Z-phase TaCrN by hybrid DFT (HSE06) (remark: doubtful: it includes the strain energy of another functional's geometry) -> heat of formation -0.6 eV/atom
GaBr2I [C2/m], at 6 GPa by HSE06+D3(BJ) -> theoretical minimum direct energy gap 3.662 eV
Cu2HgZrS2Te2 [C2, no. 5], -2.25% [001] uniaxial strain by revPBE0 -> theoretical minimum direct energy gap 1.872 eV
Sc6N [P-31m] by DFT (r2SCAN) -> heat of formation -0.6 eV/atom
rock-salt chromium monocarbide by DFT (PBEsol) (remark: without LO-TO splitting) -> ω_max(Γ) 492 1/cm
Mg2ZrPbO6 (magnesium zirconium lead oxide) [R3, no. 146], +2% equibiaxial strain in (0001) by SCAN -> volume per atom 12 A^3/atom
Co3Sn2Sb (cobalt tin antimonide) [P4/mmm, no. 123] by PBEsol+SOC -> maximum local spin moment 0.701 Bohr magnetons, maximum absolute site-resolved orbital moment m_orb 0.051 Bohr magnetons
SnGeSeTe [R3m] by DFT-LDA -> theoretical minimum direct energy gap 0.383 eV
ZrP2O6H2 [P-3m1, no. 164], +0.8% equibiaxial strain in (0001) by r²SCAN+D3(BJ) -> theoretical VBM–CBM gap 4.8 eV
Fr2AsOF5 [I4mm], -1.6% uniaxial strain along [110] by hybrid DFT (HSE06) -> theoretical VBM–CBM gap 5.2 eV
Sc3BiSeO5 [P21/m, no. 11] by DFT (r2SCAN) -> volume per atom 15 A^3/atom
SnPtSSe3 [Pm] by hybrid DFT (HSE06) -> theoretical VBM–CBM gap 1.0 eV
intermetallic Ti3Pd4 [I4/mmm, no. 139] by DFT (r2SCAN) -> volume per atom 16 A^3/atom
post-perovskite diiron trioxide [Cmcm, no. 63], under biaxial strain of +2.4% in the (010) plane, other dimensions fixed by DFT (r2SCAN) -> theoretical VBM–CBM gap 0.0 eV [experimental value: unstrained Fe2O3 (hematite (alpha), R-3c): band gap 2.03 eV (powder, UV-vis diffuse reflectance)]
intermetallic Mn4Co3Ni [Amm2, no. 38] by DFT (r2SCAN) (remark: doubtful: a missing or small moment may come from starting with too little spin, or none) -> heat of formation 0.4 eV/atom
intermetallic HfAu4 [I4/mmm, no. 139] by DFT (PBEsol) -> heat of formation -0.4 eV/atom